We ran evGW0@PBEsol on chalcopyrite AgGaSe2 and found that its computed maximum gap around the Fermi energy is 1.058 eV and its computed energy separation between the highest filled and lowest empty states is 1.058 eV. In experiments on it, the band gap is 1.8 eV (powder, optical band gap). When a neutral As vacancy (site 1 of 2) in CdHg4As2I4 in P21 (44-atom cell) is calculated with HSE06, the computed maximum gap around the Fermi energy is 1.358 eV and the computed energy separation between the highest filled and lowest empty states is 0.000 eV. We ran HSE06 on ordered Mg0.875Zn0.125O in R-3m and found that its computed maximum gap around the Fermi energy is 5.418 eV and its computed energy separation between the highest filled and lowest empty states is 5.418 eV. When Hg substituting for Al (site 1 of 2) in Ga3Al2BAs6 in P1 (1 in 4) is calculated with r2SCAN+rVV10, the computed maximum gap around the Fermi energy is 0.327 eV and the computed energy separation between the highest filled and lowest empty states is 0.000 eV. When a Zn-for-Li substitution in Li3TaO4 in I-43m (1 in 12) is calculated with TASK, the computed maximum gap around the Fermi energy is 3.605 eV and the computed energy separation between the highest filled and lowest empty states is 0.944 eV. Measurements on undoped Li3TaO4 (alloy, Fm-3m) find a band gap of 4.65 eV. We ran HSEsol on the neutral Tl self-interstitial in CsNaTlBi in R3m (32-atom cell) and found that its computed maximum gap around the Fermi energy is 0.641 eV, its computed energy separation between the highest filled and lowest empty states is 0.000 eV and its maximum atom-resolved spin moment is 0.107 μ_B. We ran r2SCAN+SOC on a Re-for-Bi substitution (site 1 of 2) in rhombohedral BaBiO3 in R-3 (1 in 6) and found that its computed maximum gap around the Fermi energy is 1.236 eV and its computed energy separation between the highest filled and lowest empty states is 1.236 eV. We ran LC-ωPBE on γ-Ge3N4 and found that its computed maximum gap around the Fermi energy is 8.531 eV and its computed energy separation between the highest filled and lowest empty states is 8.531 eV. When a neutral Cs vacancy in elpasolite Cs2NaLaCl6 in Fm-3m (30-atom cell) is calculated with HSE06 (remark: doubtful: the cell's symmetry or starting geometry may have kept it from a lower structure), the computed maximum gap around the Fermi energy is 6.353 eV, the computed energy separation between the highest filled and lowest empty states is 0.000 eV and the maximum atom-resolved spin moment is 0.070 μ_B. We ran DD-r2SCANH on monoclinic GaTe in C2/m and found that its computed maximum gap around the Fermi energy is 1.838 eV and its computed energy separation between the highest filled and lowest empty states is 1.838 eV. In the lab, GaTe (C2/m) shows a band gap of 1.65 eV (room-temperature photoluminescence peak). We ran HSE06 on a neutral Pb vacancy (site 1 of 2) in NaAlPb2O6 in R3 (40-atom cell) and found that its computed maximum gap around the Fermi energy is 1.145 eV, its computed energy separation between the highest filled and lowest empty states is 0.000 eV, its net spin magnetisation per cell is 4 μ_B and its maximum atom-resolved spin moment is 0.659 μ_B. We ran HSE06 on ordered Hg0.4Zn0.6Se in Cm and found that its computed maximum gap around the Fermi energy is 0.721 eV and its computed energy separation between the highest filled and lowest empty states is 0.721 eV.